PBE run on CoFe2Ni(100) surface (#44), 4.9 Å thin film finished: theoretical band gap = 0.00 eV
HSE06@PBE run on H4O3Sr (#26), two-dimensional (2D) nanosheet, N = 2 layers finished: theoretical band gap = 5.82 eV
PBE run on N2NbV (#187) finished: theoretical band gap = 0.00 eV
PBEsol run on marcasite-type RuTe2 (Pnnm), (100) surface, 5.3 Å film finished: theoretical band gap = 0.00 eV [measured: bulk RuTe2 (phase not stated): band gap = 0.25 eV (thermal gap)]
PBE0@PBE run on Br3IP4Sn4 (#1) finished: theoretical band gap = 1.56 eV
PBEsol run on As2Ga3InSb2(11-20) surface (#156), 6.4 Å thin film finished: theoretical band gap = 0.46 eV
PBE0 run on GeHfO8Si2 (#2) finished: theoretical band gap = 5.08 eV
HSE06 run on Sc2InN3 (P-3m1), (10-10) surface, 11.2 Å film finished: theoretical band gap = 0.82 eV
HSE06@PBE run on BiSbSe3, two-dimensional (2D) nanosheet finished: theoretical band gap = 1.05 eV
PBE run on CuPt-type In0.5Al0.5P(11-20) surface, 4.0 Å thin film finished: theoretical band gap = 2.08 eV [measured: In0.5Al0.5P (alloy, F-43m): smallest direct gap = 2.69 eV (film, 5 K)]
r2SCAN+rVV10 run on Sr3TaNb2O9 (P-3m1) finished: theoretical band gap = 0.00 eV
PBE0 run on ordered Mg0.75Zn0.25O (#221) finished: theoretical band gap = 4.91 eV